Crystal, Space group, System, Functional, Remark, Result, observed
CaCdO2, R-3m, -, r2SCAN, -, effective mass of electrons 0.31 m_e, -
ordered Cs0.2K0.8H, C2/m, biaxially strained by -0.5% in the (001) plane, HSE06, -, calculated lowest direct bandgap 3.990 eV, -
AgSbF6, R-3, external pressure of 12 GPa, PBEsol+D3(BJ), without LO-TO splitting, highest Γ-point phonon frequency 652 cm-1, -
PbFCl-type BaHCl, -, -, PET-MAD-S 1.6 (machine-learned potential), -, mean atomic volume 23 Å³/atom, volume 23.29 Å³/atom (diffraction)
Al2TeSe4, I4/m, uniaxially strained by -1% along [110], PBEsol+D3(BJ), -, mean atomic volume 23 Å³/atom, -
Ba3Au2Cd2As4, P-3m1, -, PBEsol, -, G_H 31.46 GPa; Hill Young's modulus E_H 79.54 GPa; elastic tensor component C11 114.8 GPa; elastic tensor component C12 41.80 GPa; elastic tensor component C13 30.78 GPa; elastic tensor component C33 80.40 GPa, -
bromellite (BeO), -, "+2% strain along the [11-20] axis, no transverse cell relaxation", r2SCAN, -, calculated energy band gap 8.3 eV, unstrained BeO (P63mc): band gap 10.6 eV
HfZrTiS6, Cm, -, rVV10, -, mean atomic volume 22 Å³/atom, -
Ta3Pd, Pm-3n, -, PBEsol, without LO-TO splitting, highest Γ-point phonon frequency 243 cm-1, -
Zr2TiAu, P4/mmm, biaxially strained by -0.8% in the (100) plane, PET-OMat-S (machine-learned potential), -, mean atomic volume 20 Å³/atom, -
Be2SnGeAs4, I-4, -1% biaxial strain in the (001) plane, WC, -, calculated energy band gap 0.5 eV, -
RbAgPo, P4/nmm, -, PET-MAD-S 1.6 (machine-learned potential), -, lowest ω_opt(Γ) (< 0 if imaginary) 24.95 cm-1, -
LaYIn2O6, Pmn21, -, PBEsol, -, effective mass of electrons 0.41 m_e, -
PbAg2SiS3Se, P1, -, optPBE-vdW, -, effective mass of electrons 0.54 m_e, -
ordered In0.25Ga0.5Al0.25P, R3m, -, PBEsol, -, mean atomic volume 21 Å³/atom, -
SrPtZn2, R3m, -, PET-OMat-S (machine-learned potential), -, "elastic tensor component C44 13.32 GPa; Poisson's ratio (Voigt–Reuss–Hill average) 0.331; longitudinal wave velocity of the polycrystalline aggregate 3.251 km/s; speed of sound (shear waves, polycrystal) 1.633 km/s; Debye temperature from elastic constants 191.7 K", -
YPt3P, P4mm, biaxially strained by -2% in the (001) plane, PET-MAD-S 1.6 (machine-learned potential), -, E_strain 9.531 meV/atom; mean in-plane stress (negative in compression) -4.658 GPa, -
MoFe2Rh, I4/mmm, -, vdW-DF-cx+SOC, -, net spin moment 0.2 μB per atom, -
Ag2AlSn, P4/mmm, -, r2SCAN, -, formation energy from the elements 0.1 eV atom⁻¹, -
ZrRu2Si, Fm-3m, uniaxially strained by -2% along [001], r2SCAN, -, density 9.136 g/cm^3; average nearest-neighbour interatomic distance 2.668 angstrom; shortest Ru nearest-neighbour distance 2.668 angstrom; longest Ru–neighbour distance in the first coordination sphere 2.668 angstrom; average Poisson strain 0.506 %, -
CdInSbSe, R3m, -, PBEsol, -, bulk modulus K 46 GPa, -
ordered Mg0.25Zn0.75S0.5Te0.5, C2, uniaxially strained by +1.6% along [100], GW (G0W0 from r²SCAN), -, calculated lowest direct bandgap 2.977 eV, -
BaSnTeO6, P-6c2, -, PBEsol, -, formation energy from the elements -1.9 eV atom⁻¹, -
K3NaN4Cl2, Cm, -, HSE06, -, DOS within ~0.2 eV of E_F 0.300 states/eV per atom, -
BaCaPI, R3m, -, PBEsol, -, formation energy from the elements -1.5 eV atom⁻¹, -
Cs2SrOsO6, Fm-3m, -, r2SCAN, -, lowest ω_opt(Γ) (< 0 if imaginary) 86.70 cm-1, -
In2BiSbS6, Pmn21, biaxially strained by +0.75% in the (100) plane, evGW@r²SCAN, -, calculated energy band gap 2.6 eV, -
Hf4PdZn, Cmmm, -, r2SCAN, -, DOS within ~0.2 eV of E_F 0.412 states/eV per atom, -
MoAl2, Pmmn, -, PBEsol, -, bulk resistivity at room temperature 12 μΩ-cm, MoAl2 (phase not stated): resistivity 241 μΩ cm (293 K)
Mo2CSi, P63/mmc, -, HSE12, without LO-TO splitting, highest Γ-point phonon frequency 623 cm-1, -
SrSiNb2O8, C2/m, -, PBEsol, -, "speed of sound (shear waves, polycrystal) 2.765 km/s; Debye temperature from elastic constants 376.7 K", -
RbKSc2S4, P-6m2, -, WC, -, formation energy from the elements -1.8 eV atom⁻¹, -